Q: What does HSE06@PBE give for the Li2GeO3(1 0 0) surface (space group Cmc2_1) (d_slab = 14.4 Å)?
A: The CBM depth below vacuum is 2.02 eV.

Task: estimate the LAK result for D023 ZrAl3 (space group I4/mmm).
Answer: density of states N(E) averaged over approximately EF ± 0.4 eV 0.244 states/eV per atom

Task: estimate the DFT (r2SCAN) result for the As_S defect in zinc-blende ZnS (site fraction 1/16).
Answer: unit-cell parameter a 5.405 Å, average of the 4 shortest interatomic distances from the doping site 2.379 Å and volume change per atom 0.980 %

Q: What does DFT (PBE) give for SrCaPBr (space group P4/mmm)?
A: The compression modulus is 41 GPa.

Q: What does PBE+D3 give for an isolated sheet of Sb2S3 (-0.5% in-plane biaxial strain)?
A: The calculated maximum gap around the Fermi energy is 0.969 eV and the calculated HOMO-LUMO gap is 0.969 eV.

Experiment gives In2O3 (Ia-3) an ionisation energy of 8.15 eV.
Q: What does HSE06@PBE give for the (0001) surface of corundum-type In2O3 (space group R-3c) (7.4 Å film)?
A: The valence band maximum below the vacuum level is 7.79 eV.

Q: What does r2SCAN+D3(BJ) give for an isolated sheet of Sn2GeTe4Se2?
A: The density of states N(E) averaged over approximately EF ± 0.4 eV is 0.354 states/eV per atom and the mixing energy relative to isostructural Sn2GeSe6 and Sn2GeTe6 sheets is 5.320 meV atom⁻¹.

Q: What does DFT (PBEsol) give for the Ga_In^{0} defect in ordered In0.75Ga0.25N (space group P-43m) (supercell size: 32 atoms)?
A: The calculated HOMO-LUMO gap is 0.000 eV.

Task: estimate the rVV10 result for a neutral Se vacancy (site 2 of 4) in VCrP2Se8 (space group P1) (36-atom cell) (remark: doubtful: it relaxed to a cell whose proportions differ from the given one's by over 8%).
Answer: density of states N(E) averaged over approximately EF ± 0.4 eV 0.366 states/eV per atom, spin polarization near the Fermi level 60.87 %, net spin magnetisation per cell 14.5 μ_B and highest spin moment of any atom 2.806 μ_B

Task: estimate the DFT (r2SCAN) result for ordered Sn0.125Ge0.25Si0.625 (space group Pm).
Answer: formation energy from the elements 0.07 eV atom⁻¹

Task: estimate the SevenNet-0 (machine-learned potential) result for Ti3CN2 (space group P2_1/m).
Answer: G_VRH 153.1 GPa, VRH Young's modulus 389.4 GPa and Poisson's ratio (Hill) 0.272

Task: estimate the optB86b-vdW result for an isolated sheet of ordered In0.5Ga0.5S0.5Se0.5 (space group R3m) (layer number N = 1) (remark: doubtful: it includes the strain energy of another functional's geometry).
Answer: formation energy from the elements -0.52 eV atom⁻¹

Task: estimate the PBE+D3(BJ) result for a sheet of InS (space group P63/mmc) (1 layer).
Answer: formation energy from the elements -0.53 eV atom⁻¹

Task: estimate the DFT (PBEsol) result for RuIrO4 (space group Cmmm).
Answer: θD from elastic constants 503.0 K

Task: estimate the WC result for an isolated sheet of Ta3PtS8.
Answer: workfunction 5.16 eV

Task: estimate the DFT (PBE) result for ordered Be4CuMg0.5Cd0.5 (space group P-4m2).
Answer: density of states N(E) averaged over approximately EF ± 0.4 eV 0.177 states/eV per atom

Q: What does DFT (PBE) give for NaBiO2 (space group C2/c) (remark: doubtful)?
A: The mean high-frequency relative permittivity is 5.281 and the directionally averaged long-wavelength refractive index is 2.298.

Q: What does DFT (PBEsol) give for the AgGaSeTe(0 1 0) surface (space group Cm) (d_slab = 4.0 Å)?
A: The ⟨dNN⟩ is 2.534 Å, the distance between the top and bottom atomic planes of the slab is 4.588 Å and the minimum interatomic distance is 2.438 Å.

Q: What does rev-vdW-DF2 give for an isolated sheet of PtTe (space group R-3m) (number of layers: 3)?
A: The density of states N(E) averaged over approximately EF ± 0.2 eV is 0.491 states/eV per atom.

Q: What does DFT (PBE) give for the ordered Mg0.8Zn0.2S(1 0 0) surface (space group C2/m) (d_slab = 5.3 Å)?
A: The ⟨dNN⟩ is 2.299 Å, the distance between the top and bottom atomic planes of the slab is 4.165 Å and the minimum interatomic distance is 2.164 Å.

Q: What does PBE+D3(BJ) give for the As_Te defect in Bi2TeI (space group R-3m) (site fraction 1/8) (remark: doubtful)?
A: The substitutional energy is 0.50 eV.

Task: estimate the DFT (LDA) result for the ordered Sn0.25Si0.25Ge0.5(11-20) surface (space group R3m) (6.3-Å-thick slab passivated with hydrogen).
Answer: CBM depth below vacuum 3.65 eV

Task: estimate the DFT (PBE) result for the C11b HfPd2(1 1 0) surface (d_slab = 9.7 Å).
Answer: ⟨dNN⟩ 2.728 Å, distance between the top and bottom atomic planes of the slab 7.142 Å and minimum interatomic distance 2.706 Å

Q: What does DFT (PBE) give for the Ta_W defect in ordered W0.5Mo0.5O3 (space group P4cc) (site fraction 1/4) (remark: doubtful: it includes the strain energy of another functional's geometry)?
A: The substitutional energy is -0.41 eV.

Q: What does DFT (PBE) give for the V_O^{0} defect (next to 2 Ti) in Sr2NbTiO6 (space group P4/mmm) (supercell size: 30 atoms)?
A: The density of states N(E) averaged over approximately EF ± 0.4 eV is 0.318 states/eV per atom.

Q: What does HSE06@PBE give for ordered Zn0.5Cd0.5Ga0.5Al1.5O4 (space group R3m)?
A: The calculated maximum gap around the Fermi energy is 4.599 eV and the calculated HOMO-LUMO gap is 4.599 eV.

Task: estimate the DFT (PBE) result for Y2Sc3AlIn2N8 (space group Pmm2).
Answer: ρ_calc 5.712 g/cm3, ⟨dNN⟩ 2.257 Å, unit-cell parameter a 3.246 Å, lattice constant b 4.682 Å, unit-cell parameter c 13.03 Å and average distance from In to its 6 nearest neighbors 2.367 Å

In experiments on KHF2 (I4/mcm), the volume is 13.68 Å³/atom (diffraction).
Q: What does DFT (r2SCAN) give for alpha-KHF2 (space group I4/mcm)?
A: The average volume per atom is 13.2 Å³ per atom.

Q: What does DFT (r2SCAN) give for Ag3La (space group Fm-3m)?
A: The average volume per atom is 22.7 Å³ per atom.

Q: What does DFT (r2SCAN) give for Sc2PBr3 (space group P4/mmm) (remark: doubtful: it includes the strain energy of another functional's geometry)?
A: The formation energy from the elements is -1.57 eV atom⁻¹.

Task: estimate the DFT (PBEsol) result for CoPtNi (space group P3m1).
Answer: density of states N(E) averaged over approximately EF ± 0.4 eV 1.187 states/eV per atom, spin polarization near the Fermi level -64.25 % and highest spin moment of any atom 1.811 μ_B

Task: estimate the revPBE result for the FeCoO2(1 1 0) surface (space group P4/mmm) (d_slab = 4.2 Å) (remark: not the ground state).
Answer: density of states N(E) averaged over approximately EF ± 0.2 eV 0.513 states/eV per atom, spin polarization near the Fermi level -94.07 % and highest spin moment of any atom 3.696 μ_B